DFT results

| Formula | Space group | System | experiment | Method | Remark | Result |
|---|---|---|---|---|---|---|
| AlGa3N3P | Cm, #8 | - | - | HSE06 hybrid DFT | - | calculated band gap 0.51 eV |
| zinc molybdenum nitride ZnMoN2 | P6_3/mmc, #194 | - | - | r2SCAN meta-GGA | - | electron band mass 0.53 m_0 |
| intermetallic Ti4TaCo3 | P4/mmm, #123 | +1.6% strain applied along the [110] axis | - | HSE06 hybrid DFT | - | electronic DOS in a window of about ±0.2 eV centered on the Fermi energy 0.640 states/eV per atom; strain energy per atom 2.157 meV/atom; applied uniaxial stress (σ > 0 for tension) 3.195 GPa |
| Li6Br2I3Cl | P1 | - | - | r²SCAN+D3(BJ) | doubtful: it includes the strain energy of another functional's geometry | formation enthalpy -1.77 eV per atom |
| NSe | C2/c, #15 | - | - | HSE06+D3(BJ) | - | volume per atom 17.3 Å³ per atom |
| NaYLuF7 | Amm2 | - | - | r2SCAN meta-GGA | - | ρ 4.270 g/cm³; average nearest-neighbor distance ⟨d_NN⟩ 2.199 Å; cell parameter a 4.257 Å; lattice parameter b 6.916 Å; c 11.09 Å; ⟨d_NN⟩ (Na site, 10-fold coordination) 2.994 Å |
| Cd4STe4Zn | R3m, #160 | -0.5% (11-20) biaxial strain | - | r²SCAN0 | - | calculated minimum direct energy gap 2.076 eV; strain energy per atom 0.396 meV/atom; average in-plane stress (σ_xx + σ_yy)/2 (tensile > 0) -0.403 GPa |
| rhombohedral CuO2Sc | - | -0.8% strain applied along the [1-100] axis | unstrained CuO2Sc (3-layer polytype, R-3m): optical gap 3.88 eV (powder, UV-vis absorption spectra) | DFT (PBEsol) | - | calculated band gap 2.16 eV |
| NaBeP | P63/mmc | - | - | DFT (PBEsol) | - | volume per atom 16.9 Å³ per atom |
| intermetallic Ta2WRu3 | Amm2, #38 | - | - | rVV10 | doubtful: it includes the strain energy of another functional's geometry | formation enthalpy -0.05 eV per atom |
| GePb2Te3 | P-3m1, #164 | under 6 GPa | - | CAM-B3LYP | - | volume per atom 29.6 Å³ per atom |
| Ca2La4NOPb2 | I4/mmm, #139 | - | - | HSE06 hybrid DFT | - | lowest zone-center optical phonon frequency (negative if imaginary) 52.04 1/cm |
| Cu2NiSiO4 | P2/m | +1.6% uniaxial strain along [001] | - | PBE0 | without LO-TO splitting | highest phonon wavenumber at q = 0 (without LO–TO splitting) 788 1/cm |
| Pb3SnO6 | R-3 | -1% uniaxial strain along [11-20] | - | DFT (PBEsol) | - | strain energy per atom 0.583 meV/atom; applied uniaxial stress (σ > 0 for tension) -1.278 GPa |
| barium antimonide Ba2Sb | Fm-3m, #225 | - | - | r2SCAN meta-GGA | - | formation enthalpy -1.07 eV per atom |
| titanium platinum germanide TiPtGe | P-6m2, #187 | - | - | HSE06 hybrid DFT | - | volume per atom 15.2 Å³ per atom |
| GeSe2 | P63mc | -4.5% biaxial strain in the (0001) plane | - | r²SCAN+rVV10 | without LO-TO splitting | highest phonon wavenumber at q = 0 (without LO–TO splitting) 310 1/cm |
| intermetallic AuCuCoSn | P3m1, #156 | - | - | HSE06 hybrid DFT | without LO-TO splitting | highest phonon wavenumber at q = 0 (without LO–TO splitting) 263 1/cm |
| monoclinic O2Zr | - | - | density 5.89 g/cm³ (monoclinic, 298 K), a = 5.145, b = 5.208 Å (monoclinic (baddeleyite), on the paper's own axes) | r2SCAN meta-GGA | - | ρ 5.778 g/cm³; average nearest-neighbor distance ⟨d_NN⟩ 2.088 Å; cell parameter a 5.154 Å; lattice parameter b 5.226 Å; c 5.331 Å; lattice angle β of the conventional cell 99.41 ° |
| intermetallic BaCo2Cu | Cm, #8 | - | - | HISS | - | calculated band gap 0.00 eV |
| Zn2SnSiAs4 | I-42m | at 1 GPa | - | HSE06 hybrid DFT | without LO-TO splitting | highest phonon wavenumber at q = 0 (without LO–TO splitting) 423 1/cm |
| TiNb2Si2C5 | P3m1 | - | - | AM05 | - | electronic DOS in a window of about ±0.2 eV centered on the Fermi energy 0.373 states/eV per atom |
| palladium boride Pd2B | Pnnm, #58 | -2.4% (100) biaxial strain | - | r2SCAN meta-GGA | - | lowest zone-center optical phonon frequency (negative if imaginary) 86.57 1/cm |
| TaNbMo4 | P-3m1 | - | - | PET-OMat-S (machine-learned potential) | - | G_Hill 84.48 GPa; modulus of elasticity (Hill average) 225.6 GPa; C11 339.3 GPa; C12 169.7 GPa; C13 183.6 GPa; C33 305.4 GPa |
| MgS2Te2Zn3 | Pm, #6 | - | - | HISS+SOC | - | calculated band gap 1.96 eV |
| wurtzite CdSe | P63mc | +1% biaxial strain in the (10-10) plane | unstrained CdSe (P63mc): volume 28.05 Å³/atom (diffraction) | DFT-LDA | - | volume per atom 27.8 Å³ per atom |
| AlInPSb | Pmc2_1, #26 | - | - | DFT-LDA | - | electron band mass 0.13 m_0 |
| ordered Al0.8Ga0.2N | R-3m, #166 | - | - | r²SCAN+D3(BJ) | - | calculated minimum direct energy gap 5.006 eV |
| Nb2GaC | R3m | - | - | r²SCAN+SOC | - | electronic DOS in a window of about ±0.2 eV centered on the Fermi energy 0.381 states/eV per atom; average electron speed at the Fermi level 4.939 10⁵ m/s |
| yttrium silver indium oxide Y3Ag4InO8 | R-3m, #166 | - | - | r2SCAN meta-GGA | - | calculated band gap 2.27 eV |
| strontium hafnium oxide Sr2HfO4 | Pbam, #55 | +1.5% (001) biaxial strain | - | r²SCAN+D3(BJ)-ATM | - | volume per atom 15.1 Å³ per atom |
| Ni2Si3 | I4/mmm, #139 | - | - | r²SCAN+rVV10 | - | formation enthalpy -0.11 eV per atom |